Calculated properties

formula & space group & system & lab value & theory & result \\
\hline
BiCdMn & #129 & - & - & r²SCAN & net magnetic moment 0.00 μB/atom \\
cubic tantalum mononitride & - & without spin polarization & TaN (hexagonal, P-62m): cohesive energy 7.8 eV per atom (atomization enthalpy at 298 K, thermochemical cycle); TaN (δ, fcc, Fm-3m): density 15.6 g/cm³ & r2SCAN+rVV10 & density 15.32 g/cm³; cohesive energy 7.56 eV/atom; states at Fermi level 0.361 per eV per atom \\
orthorhombic palladium monosilicide & - & H interstitial (H$_{\mathrm{i}}$) & - & r²SCAN & change of the cell's net moment with one H atom added 0.00 μB \\
sodalite-type tetracalcium trialuminate(110) surface & - & - & - & r²SCAN & ionization energy 4.80 eV \\
FeNa$_{2}$Cl$_{4}$ & #55 & ion: Na, by: vacancy, directions: 1 & - & a search for hops corrected in HSE06 (with a learned potential, which alone relaxed some or all structures) & migration barrier for Na by vacancies along the easiest path, by HSE06 0.19 eV \\
Mn$_{5}$Cu$_{3}$Li$_{4}$O$_{16}$ & #12 & - & - & r²SCAN & formation energy -1.79 eV/atom \\
Bi$_{2}$CaTe$_{4}$(0001) surface & #166 & - & - & the study of adsorption in HSE06 (starting from r2SCAN+rVV10's structures) & adsorption energy of CO by HSE06 0.00 eV \\
Al$_{5}$As$_{3}$Se$_{3}$ & #8 & neutral vacant Al site (VAl) & - & r²SCAN & change of the net moment by a vacancy 0.00 μB \\
Pt$_{4}$Rh$_{5}$ & #139 & - & - & r²SCAN & elongation of the equilibrium shape 1.01; flatness of the equilibrium shape 1; share of the equilibrium shape on its main form of face 55 %; mean surface energy of the equilibrium shape 2.12 J/m²; formation energy of a 5 nm particle 0.220 eV per atom; sphericity of the equilibrium shape 0.94 \\
ZrCd$_{8}$Ag$_{16}$Si$_{7}$S$_{32}$(110) surface & #8 & - & - & r²SCAN & surface energy 0.27 J/m2 \\
NbBiBa$_{2}$O$_{6}$ & #148 & - & NbBiBa2O6 (double perovskite, R-3): band gap 2.8 eV (film, 300 K, UV-vis-NIR absorption) & an optimally tuned hybrid with spin-orbit coupling & calculated band gap 3.02 eV \\
Ni2HfSb & P63/mmc & face: (1 0 0) & - & r²SCAN & surface energy of the lowest termination of (100) 0.93 J/m²; work function of the lowest termination of (100) 4.77 eV \\
BiNbTi$_{2}$ & #123 & - & - & GGA-PBEsol & density 8.96 g/cm³; energy above competing phases -14 meV/atom; states at Fermi level 0.77 per eV per atom \\
Sc$_{6}$SiSe$_{5}$ & #12 & neutral vacant Se site (VSe) & - & r²SCAN & change of the net moment by a vacancy 0.00 μB \\
pyrochlore yttrium pyrogermanate & #227 & - & - & evGW0 from r2SCAN & least direct gap by evGW0 6.25 eV \\
Cu$_{3}$POSe$_{3}$ & #8 & - & - & r²SCAN & shear modulus 22 GPa; Young's modulus 59 GPa \\